First-principles data

crystal & symmetry & system & functional & remark & result & experiment \\
\hline
LaYO3 & C2/m & (001) surface, 17.2 Å film & r2SCAN & - & ionization energy 5.2 eV & - \\
NaYS2 & R-3m & - & PBE0 & - & computed widest gap near the Fermi level 3.950 eV; computed gap between filled and empty levels 3.950 eV & NaYS2 (R-3m): optical gap = 4.01 eV (at room temperature, from photoluminescence excitation spectra, on an Eu-doped single crystal) \\
B1 ZnO (110) & - & thickness t = 4.5 Å & PBEsol & - & work function 5.0 eV & ZnO (wurtzite, P63mc): work function = 4.5 eV (nominal, varies with doping and surface) \\
W$_{3}$Nb & Cmmm & - & PET-OMat-S (machine-learned potential) & without LO-TO splitting & highest zone-center phonon frequency 225 cm-1 & - \\
MoReS3Se & P3m1 & P substituting for Se, under -3% of biaxial strain in the (0001) plane, 1 in 4 & PBE+D3(BJ) & - & density of states within about 0.4 eV of the Fermi level 0.230 states/eV per atom & - \\
ordered SbSn$_{0.75}$Ge$_{1.25}$ & P2 & - & PBEsol & doubtful: the cell and its end members may not have kept one structure & energy of mixing from SbSn2 and SbGe2 in the P2 structure 12.46 meV/atom & - \\
tetragonal NbLaO$_{4}$ (001) & - & thickness t = 11.7 Å & PBEsol & - & computed band gap 3.9 eV & bulk NbLaO4 (monoclinic fergusonite, C2/c): band gap = 4.35 eV (powder, UV-vis diffuse reflectance) \\
Ti$_{2}$N$_{2}$O (110) & Cmc2$_{1}$ & thickness t = 10.3 Å & PBE & doubtful: it includes the strain energy of another functional's geometry & surface energy 1.1 J/m2 & - \\
Al$_{2}$Ga$_{2}$SiO$_{8}$ & C2/m & V$_\text{O}$ (q = 0) (next to 1 Al and 3 Ga), 39-atom simulation cell & PBE0@PBE & - & computed widest gap near the Fermi level 4.713 eV; computed gap between filled and empty levels 4.713 eV & - \\
AlZnPt$_{6}$ & P4/mmm & - & PBEsol & - & volume 15 Å³/atom & - \\
ordered Hf$_{0.5}$Zr$_{0.5}$N (11$\bar{2}$0) & P$\bar{6}$m2 & thickness t = 4.7 Å & r2SCAN & - & mean distance to the nearest neighbour 2.105 Å; distance between the film's outermost nuclei 3.054 Å; shortest distance between two atoms 2.042 Å & - \\
Al$_{3}$P$_{2}$As & P1 & S$_\text{As}$ (site 1 of 2), 1 in every 4 substituted & SevenNet-0 (machine-learned potential) & - & substitution energy -0.7 eV & - \\
Ga$_{4}$ZnMgO$_{8}$ & F$\bar{4}$3m & Zn$_\text{Ga}$ (q = 0), 28-atom simulation cell & PBE & - & mean outward shift of the defect site's first shell of neighbours 0.056 Å; largest shift of a host atom 0.061 Å & - \\
ordered InTe$_{0.5}$Se$_{0.5}$ & P3m1 & 2D form, 2 monolayers & r2SCAN+D3(BJ) & - & cleavage energy 0.3 J/m2 & - \\
ordered Hf$_{0.75}$Zr$_{0.25}$O$_{2}$ & Pmm2 & V$_\text{O}$ (q = 0) (site 6 of 6), 24-atom simulation cell & PBE0@PBE & - & computed widest gap near the Fermi level 3.328 eV; computed gap between filled and empty levels 2.883 eV & - \\
A15 Nb3Ga & Pm-3n & - & r2SCAN+rVV10 & doubtful: it includes the strain energy of another functional's geometry & formation energy -0.2 eV/atom & - \\
BiSb$_{3}$Se$_{6}$ & - & V$_\text{Se}$ (q = 0) (site 4 of 6) in a sheet, 20-atom simulation cell & PBEsol & - & work function 4.7 eV & - \\
SnSi$_{2}$Ge$_{3}$ & I$\bar{4}$m2 & - & PBE & - & mean electron effective mass 0.14 m_e & - \\
InN & - & (110) film, about 8 Å thick & PBE & - & work function 4.5 eV & - \\
Be$_{5}$O$_{4}$S & R3m & - & HSE06 & - & computed widest gap near the Fermi level 1.823 eV; computed gap between filled and empty levels 1.823 eV & - \\
wurtzite CdSe & P63mc & (10-10) surface, 14.9 Å film & PBEsol & - & surface energy 0.3 J/m2 & - \\
rocksalt CsCl & - & S$_\text{Cl}$, 1 in every 16 substituted & r2SCAN & - & net spin moment of the cell 0.998 μB; largest spin moment on one atom 0.523 μB & - \\
Al$_{2}$CS (11$\bar{2}$0) & P3m1 & thickness t = 6.9 Å & r2SCAN & - & ionization energy 5.0 eV & - \\
ordered CdTe$_{0.25}$S$_{0.75}$ & P$\bar{4}$3m & - & MACE-MPA-0+D3(BJ) (machine-learned potential) & - & volume 27 Å³/atom & - \\